WC gives L12 MnPt3(111) (6.8 Å thin film) a density of states within about 0.2 eV of the Fermi level of 1.106 states/eV per atom, a spin polarisation near the Fermi level of -3.18 % and a largest spin moment on one atom of 4.056 μB.
hybrid DFT (HSE06) predicts that the (010) surface of Al4PAsSb2 [Cm] (6.2 Å film) (remark: doubtful: the step to a band edge, which was taken from another method's bands, may not hold here) has a theoretical band gap of 0.7 eV.
HSE06@PBE gives HgP4(010) [P21/c, monoclinic] (15.6 Å thin film) a theoretical smallest direct gap of 1.086 eV.
revTPSS predicts that Ag4WO4 [I4/mmm] (remark: doubtful: it includes the strain energy of another functional's geometry) has a formation energy of -0.6 eV per atom.
PBE+D3(BJ) gives an isolated sheet of 6H-CdI2 [P3m1, trigonal] (3 ML) an ionization potential of 6.2 eV.
DFT (PBEsol) gives OsRu3P8 [C2/m] (remark: doubtful) a mean electronic relative permittivity of 19.00 and a long-wavelength refractive index (mean over directions) of 4.359.
PET-OMAD-S (machine-learned potential) gives neutral Hf on the Nb site in NbTi2Hf2N5 [R3m, rhombohedral] (40-atom supercell, elemental reference states) a formation energy of -1.6 eV.
revTPSS gives Ga replacing Al in AlRu [P4/mmm, tetragonal] (doped with 25% gallium and biaxially strained by +3% in the (001) plane) a density of states within about 0.4 eV of the Fermi level of 0.755 states/eV per atom.
DFT-LDA gives a neutral missing Se atom (next to 4 In and 2 Sb) in a sheet of InSbSe3 (cell size N_atoms = 20) (remark: doubtful) a density of states within about 0.4 eV of the Fermi level of 0.176 states/eV per atom.
HSEsol gives HgKAs(11-20) [P63/mmc, hexagonal] (9.0 Å thin film) an electron affinity of 2.9 eV.
hybrid DFT (HSE06) gives Ba replacing Cs in cubic ZrCs2I6 (dopant: Ba, 25%) a theoretical widest gap near the Fermi level of 2.134 eV, a theoretical gap between filled and empty levels of 0.204 eV, a net spin moment of the cell of 1 μB and a largest spin moment on one atom of 0.591 μB.
vdW-DF-cx predicts that AlIn2BP4 [Cm, monoclinic] (remark: doubtful: it includes the strain energy of another functional's geometry) has a formation energy of -0.1 eV per atom.
PBEsol+D3 gives the (110) surface of zinc-blende ZnS [F-43m] (5.7 Å film) an electron affinity of 3.7 eV. As measured, it has an electron affinity of 3.8 eV ((110) face, photoemission ionisation energy minus band gap).
optB86b-vdW predicts that BiSbTe3 [R3m] (remark: doubtful: the gap is so narrow that the bands may be crossed or inverted) has a theoretical smallest direct gap of 0.063 eV.
PBE+D3(BJ) predicts that an isolated sheet of WNbS4 [Pm, monoclinic] (2 ML) has a cleavage energy of 0.6 J/m².
MACE-MPA-0 (machine-learned potential) predicts that ZrCdO3 [R32, rhombohedral] has a formation energy of -2.5 eV per atom.